Formula & Space group & Functional & Volume [Å³ per atom] & lab value \\
\hline
rock-salt TaC & Fm-3m & PBE & 11.2 & volume 11.04 Å³/atom (diffraction) \\